First-principles data

Y2SeO5 (Aem2) | r2SCAN+D3(BJ) | conduction-band effective mass: 1.78 m₀
NaSbO3 (Cmcm) | r2SCAN | conduction-band effective mass: 0.44 m₀
Ni3Cu7 (Cm) | EAM (force field) (remark: without LO-TO splitting) | maximum zone-center phonon frequency (no LO-TO splitting): 281 cm^-1
Pt2PbSi2 (P6_3/mmc) | r2SCAN | ρ_calc: 11.65 g cm⁻³ | average nearest-neighbour interatomic distance: 2.491 angstrom | a-axis lattice constant: 4.066 angstrom | lattice parameter c: 13.02 angstrom | mean distance d_avg of the 6 nearest atoms from the Pb site: 2.898 angstrom
IrAgZnGa (F-43m) | PBEsol | bulk modulus B0: 172 GPa
Al5GaAs5Se (P1), on the lattice of ScAl5As5Se | vdW-DF3-opt2 | theoretical E_gap: 0.00 eV
C7H8Cl2O4 (C2), at 8 GPa | HSE06+D3 | a-axis lattice constant: 13.30 angstrom | lattice constant b: 8.247 angstrom | lattice parameter c: 8.907 angstrom | ρ_calc: 2.098 g cm⁻³ | average nearest-neighbour interatomic distance: 1.210 angstrom | d_min(Cl–first shell): 1.719 angstrom [measured: C7H8Cl2O4 (C2): a = 14.253, b = 8.979, c = 9.711 Å (single crystal, 100 K, single-crystal X-ray diffraction, on the paper's own axes)]
WMo2S2Se4 (Cm), -2.4% biaxial strain in the (001) plane | GFN1-xTB (tight binding) (remark: doubtful: it relaxed to a cell whose proportions differ from the given one's by over 8%) | strain energy: 7.947 meV atom⁻¹ | ⟨σ∥⟩ (tension positive): -3.131 GPa